DFT results

1. Y2Mn2O7 in Fd-3m: DFT (PBEsol) cell length a 9.856 Å, crystal density 5.546 g cm⁻³, mean nearest-neighbor separation 1.967 Å, shortest O–neighbor distance in the first coordination shell 1.905 Å, maximum first-shell bond length around oxygen 2.134 Å; vs observed: a = 9.901 Å (powder)
2. Mg2SnGeO6 in #146, uniaxial strain ∥ [1-100]: -0.8%: DFT (PBEsol) cell length a 5.104 Å, lattice parameter c 13.87 Å, crystal density 5.317 g cm⁻³, mean nearest-neighbor separation 1.954 Å, shortest Ge–neighbor distance in the first coordination shell 1.875 Å, maximum first-shell bond length around germanium 1.982 Å
3. W2MoSi6 in #21, (001) plane strained biaxially by +1%: DFT (PBEsol) cell length a 4.625 Å, b-axis length 8.020 Å, lattice parameter c 6.556 Å, crystal density 8.633 g cm⁻³, mean nearest-neighbor separation 2.553 Å, shortest W–neighbor distance in the first coordination shell 2.569 Å
4. InGaTe2 in #23, (010) plane strained biaxially by +2%: DFT (PBE) cell length a 7.146 Å, b-axis length 8.258 Å, lattice parameter c 8.660 Å, crystal density 5.716 g cm⁻³, mean nearest-neighbor separation 2.921 Å, shortest Ga–neighbor distance in the first coordination shell 2.697 Å
5. CoPt2Ni3Si6 in #99: DFT (PBEsol) cell length a 3.228 Å, lattice parameter c 14.28 Å, crystal density 8.858 g cm⁻³, mean nearest-neighbor separation 2.327 Å
6. In2GaPSb2 in #119, uniaxial strain ∥ [001]: +1%: DFT (r2SCAN) cell length a 4.367 Å, lattice parameter c 18.81 Å, crystal density 5.314 g cm⁻³, mean nearest-neighbor separation 2.634 Å, shortest Sb–neighbor distance in the first coordination shell 2.661 Å, maximum first-shell bond length around antimony 2.801 Å
7. Ti3VO8 in #12, (100) plane strained biaxially by +1.5%: DFT (PBEsol) cell length a 8.985 Å, b-axis length 5.914 Å, lattice parameter c 4.646 Å, crystal density 4.339 g cm⁻³, mean nearest-neighbor separation 1.932 Å, shortest Ti–neighbor distance in the first coordination shell 1.942 Å
8. Mn2Cd3Ga7 in #12: DFT (PBE) cell length a 9.403 Å, b-axis length 9.896 Å, lattice parameter c 6.613 Å, angle between the a and c axes of the conventional cell 131.4 °
9. zhangpeishanite (BaFCl): DFT (PBE) cell length a 4.431 Å, lattice parameter c 7.328 Å, crystal density 4.426 g cm⁻³, mean nearest-neighbor separation 2.864 Å; vs observed: a = 4.39, c = 7.23 Å (E0_1 type), density 4.51 g/cm³ (tetragonal, 291 K)
10. MgZn2O3 in #44, uniaxial strain ∥ [001]: -2.4%: DFT (PBEsol) cell length a 3.272 Å, b-axis length 9.778 Å, lattice parameter c 4.427 Å, crystal density 4.762 g cm⁻³, mean nearest-neighbor separation 1.967 Å, shortest O–neighbor distance in the first coordination shell 1.961 Å
11. FeNiSi2 in #4: DFT (PBE) cell length a 4.454 Å, b-axis length 4.475 Å, lattice parameter c 4.461 Å, crystal density 6.377 g cm⁻³, mean nearest-neighbor separation 2.312 Å, angle between the a and c axes of the conventional cell 90.59 °
12. KCoZn3F9 in #9: PBE+U cell length a 12.36 Å, b-axis length 7.166 Å, lattice parameter c 11.44 Å, angle between the a and c axes of the conventional cell 90.50 °
13. HfTa2Nb2C5 in R-3m: DFT (PBE) cell length a 3.191 Å, lattice parameter c 39.04 Å, crystal density 11.38 g cm⁻³, mean nearest-neighbor separation 2.244 Å, shortest Hf–neighbor distance in the first coordination shell 2.292 Å, maximum first-shell bond length around hafnium 2.292 Å
14. ZrTi3O8 in P-4m2, +1.5% uniaxial strain along [001]: DFT (PBE) cell length a 3.842 Å, lattice parameter c 10.13 Å, crystal density 4.028 g cm⁻³, mean nearest-neighbor separation 1.980 Å, shortest Zr–neighbor distance in the first coordination shell 2.025 Å, maximum first-shell bond length around zirconium 2.227 Å
15. YGaAl2N4 in C2/m, +1% uniaxial strain along [100]: DFT (r2SCAN) cell length a 10.29 Å, b-axis length 3.059 Å, lattice parameter c 5.303 Å, crystal density 5.426 g cm⁻³, mean nearest-neighbor separation 2.052 Å, shortest Al–neighbor distance in the first coordination shell 1.970 Å
16. SrSnHf2O6 in #123, at a pressure of 4 GPa: DFT (PBEsol) cell length a 4.062 Å, lattice parameter c 8.130 Å, crystal density 8.162 g cm⁻³, mean nearest-neighbor separation 2.196 Å, mean bond length between the Hf site and its 6 nearest neighbours 2.032 Å